Simulation summary

At the rev-vdW-DF2 level, Bi2 S1 Se1 Te2 (P1̄) shows a mean atomic volume of 32 Å³/atom.

According to DFT-PBEsol, Li2ZnSnSeTe3 (Cm) has a lowest zone-centre optic mode frequency (negative when imaginary) of 45.32 cm-1.

According to r²SCAN+rVV10, Hf3Ru2Au (P4/mmm) has a calculated band gap of 0.0 eV.

According to DFT-PBEsol, Ca3 O4 Zn1 (Cmmm) (under uniaxial strain of -2.4% in the [001] direction) has a mean atomic volume of 12 Å³/atom.

According to mBEEF, C1 Pb1 V2 (P6₃/mmc) has a heat of formation of -0.2 eV atom⁻¹.

According to DFT-PBEsol, Ag2CdI4 (I-42m) has a heat of formation of -0.5 eV atom⁻¹.

At the DFT-r2SCAN level, B3N2As (P3m1) (at 6 GPa) shows a near-Fermi-level density of states (DOS, window half-width ≈ 0.2 eV) of 0.075 states/eV per atom, a ħω_p (directional average) of 3.244 eV, an in-plane Drude plasma frequency of 3.542 eV, a c-axis unscreened plasma energy of 2.547 eV, a directionally averaged resistivity–mean free path product of 31.48 10⁻¹⁶ Ω m² and a (ρλ)_ab of 27.20 10⁻¹⁶ Ω m².

According to DFT-r2SCAN, Br4 Ca1 Cl2 Li2 Mg1 (P1) (under uniaxial strain of -1% in the [010] direction) has a mean atomic volume of 25 Å³/atom.

At the HSE06+D3(BJ) level, O4 Se1 Te1 (Pmc2₁) shows a harmonic mean of the directional hole effective masses of 2.774 m0 and a largest normal-mode wavenumber at the simulation cell's Brillouin-zone center of 916.9 cm-1.

At the GW (G₀W₀@r²SCAN) level, cubic barium fluoride (+1.6% biaxial (110) strain at constant perpendicular cell length) shows a calculated band gap of 9.7 eV. Experimentally, unstrained BaF2 (Fm-3m) has a band gap of 10.5 eV.

At the DFT-HSE06 level, In3 N2 P1 (P3m1) (under uniaxial strain of +2% in the [112̄0] direction) shows a near-Fermi-level density of states (DOS, window half-width ≈ 0.4 eV) of 0.048 states/eV per atom, an E_strained − E_unstrained of 2.635 meV atom⁻¹ and a uniaxial stress σ (positive in tension) of 2.345 GPa.

At the DFT-r2SCAN level, Al1 In2 P1 Sb2 (I4̄m2) shows a crystallographic density D_x of 4.907 g/cm^3, an average nearest-neighbour interatomic distance of 2.638 Å, a length of lattice vector a of 4.387 Å, a unit-cell parameter c of 18.67 Å and a mean distance between the phosphorus site and the 4 closest atoms of 2.607 Å.

At the DFT-PBEsol level, Pd1 Zn2 Zr3 (P4mm) shows a lowest zone-centre optic mode frequency (negative when imaginary) of 91.33 cm-1, a phonon resistivity ρ_ph perpendicular to c at T = 300 K of 55.56 uOhm cm, a phonon resistivity ρ_ph parallel to c at T = 300 K of 107.1 uOhm cm, a λ of 0.552 and a mean free path of electrons at 300 K of 3.240 nm.

At the DFT-PBEsol level, K2 S4 Sr1 Zn2 (C2/m) shows an electron effective mass of 0.28 m0.

According to r²SCAN+D3(BJ), Ga3 In1 Se2 Te2 (R3m) (+1% biaxial (0001) strain at constant perpendicular cell length) has an average nearest-neighbour interatomic distance of 2.567 Å, a shortest Se nearest-neighbour distance of 2.539 Å and a longest Se–neighbour distance in the first coordination sphere of 2.543 Å.

According to DFT (LDA), Al1 Bi1 Ca2 O6 (R3) has an electron effective mass of 0.53 m0.